According to an optimally tuned hybrid with spin-orbit coupling, orthorhombic CaGe<sub>2</sub>O<sub>5</sub> has a calculated band-gap energy of 5.86 eV.

According to HSE, β-gallium selenide (No. 194) has a calculated band-gap energy of 1.81 eV. When it is measured, the band gap is 2.0 eV.

According to HSE, Cs<sub>3</sub>P<sub>7</sub> (No. 76) has a calculated band-gap energy of 3.10 eV.

At the r2SCAN+rVV10 level, ThGaN (No. 129) shows a calculated band-gap energy of 0.00 eV.

At the an optimally tuned hybrid with spin-orbit coupling level, PdGeS<sub>3</sub> (No. 12) shows a calculated band-gap energy of 2.59 eV.

According to r2SCAN+rVV10, Au<sub>2</sub>P<sub>3</sub> (No. 12) has a calculated band-gap energy of 0.00 eV.

According to HSE, brookite TiO2 (Pbca) has a calculated band-gap energy of 3.87 eV. Measurements on it find a band gap of 3.0 eV (brookite).

According to HSE06 with spin-orbit coupling, GaAsBr (No. 164) has a calculated band-gap energy of 0.95 eV.

According to DD-r2SCANH with spin-orbit coupling, Li2CaHfF8 (I-4) has a calculated band-gap energy of 13.04 eV.

According to HSE, lead selenite (No. 11) has a calculated band-gap energy of 4.01 eV. In experiments on PbSeO3 (P21/m), the band gap is 3.17 eV.

At the HSE level, LiPbO<sub>2</sub>H (No. 129) shows a calculated band-gap energy of 2.93 eV.

According to GGA-PBEsol, Ir<sub>2</sub>Mg<sub>3</sub>H<sub>7</sub> (No. 12) has a calculated band-gap energy of 0.00 eV.

At the HSE level, KPbCl3 (R-3) shows a calculated band-gap energy of 4.51 eV.

At the r²SCAN level, LuHS (No. 187) shows a calculated band-gap energy of 1.93 eV.

At the HSE level, TlKSe (No. 129) shows a calculated band-gap energy of 2.25 eV.

At the HSE level, Cs3NaSe2 (Cmcm) shows a calculated band-gap energy of 2.50 eV.

According to HSE, chalcopyrite-type zinc tin antimonide has a calculated band-gap energy of 0.47 eV. In experiments on it, the band gap is 0.4 eV (chalcopyrite, 298 K).

At the r²SCAN level, HfTaNiP (P21/m) shows a calculated band-gap energy of 0.00 eV.

According to GW (G0W0 from r2SCAN), Hg2CdBr2F4 (P-3m1) has a calculated band-gap energy of 2.86 eV.

At the HSE level, PbAl2I2Br6 (C2/m) shows a calculated band-gap energy of 3.96 eV.

According to GGA-PBE, GaZn<sub>2</sub>Li (No. 225) has a calculated band-gap energy of 0.00 eV.

According to HSE, Na11Si6As5Te22 (C2) has a calculated band-gap energy of 1.71 eV.

According to HSE, LaCsF<sub>4</sub> (No. 123) has a calculated band-gap energy of 8.05 eV.

According to HSE, PdGeS (No. 29) has a calculated band-gap energy of 0.51 eV.